Computed values

Crystal	Symmetry	System	Theory	Remark	Result	experiment
Al4SSeTe2	#156	-	PBE+D3(BJ)	-	formation energy -0.48 eV/atom	-
SnO (tin(II) oxide)	-	2D sheet	DFT (PBEsol)	-	ionization energy 5.40 eV	-
O10Ta3V	#6	-	DFT (PBEsol)	doubtful	mean electron effective mass 2.43 m_e	-
MnIr3	Cmcm	+2% biaxial strain in the (001) plane, other dimensions held	PET-OMat-S (machine-learned potential)	-	energy relative to the unstrained cell 12.91 meV/atom; mean in-plane stress, positive in tension 7.816 GPa	-
alpha-plumbous oxide	#129	-	PBEsol+D3(BJ)	-	theoretical band gap 0.83 eV	band gap = 1.9 eV (tetragonal, indirect)
Ba2SrTi3O9	Cm	-1% biaxial strain in the (001) plane	r2SCAN meta-GGA	-	volume 12.4 Å³/atom	-
wurtzite CdTe	P63mc	-	DFT (PBE)	doubtful	mean electronic relative permittivity 8.484; long-wavelength refractive index (mean over directions) 2.913	CdTe (F-43m): electronic permittivity = 7.1, refractive index = 2.75 (below the absorption edge)
Fe8Hf3Nb	#156	-	SCAN	doubtful: it includes the strain energy of another functional's geometry	formation energy -0.23 eV/atom	-
PtW	#51	-	SCAN	-	density of states within about 0.2 eV of the Fermi level 0.502 states/eV per atom; mean Fermi velocity 4.769 10⁵ m/s	-
anatase-type tin(IV) oxide	#141	-	rigid-ion Morse (force field)	without LO-TO splitting	highest zone-center phonon frequency 772 cm-1	SnO2 (rutile, P42/mnm): highest zone-centre phonon = 777 cm⁻¹ (single crystal, B2g mode)
GeSnV2	#156	-	DFT (PBEsol)	-	theoretical band gap 0.00 eV	-
GeSi9W5	#42	(001) in-plane biaxial strain of -2%	MACE-MPA-0 (machine-learned potential)	-	energy relative to the unstrained cell 23.00 meV/atom; mean in-plane stress, positive in tension -13.92 GPa	-
Nb2Se7TeW2	#8	(100) in-plane biaxial strain of +3%, no out-of-plane cell relaxation	DFT-LDA	-	energy relative to the unstrained cell 23.36 meV/atom; mean in-plane stress, positive in tension 5.677 GPa	-
AgBiEu	#194	(0001) in-plane biaxial strain of +3%	DFT-LDA	doubtful	density of states within about 0.2 eV of the Fermi level 0.581 states/eV per atom; spin polarisation near the Fermi level 72.83 %	-
B4N3P	#8	+3.6% shear deformation between [010] and [100]	DFT (PBEsol)	-	hole mass (harmonic mean over directions) 0.341 m_e; energy relative to the unstrained cell 6.745 meV/atom; shear stress 8.238 GPa	-
AgFSSr	#129	-2.4% uniaxial deformation along [001]	PBEsol+D3(BJ)	-	energy relative to the unstrained cell 1.804 meV/atom; uniaxial stress, positive in tension -1.289 GPa	-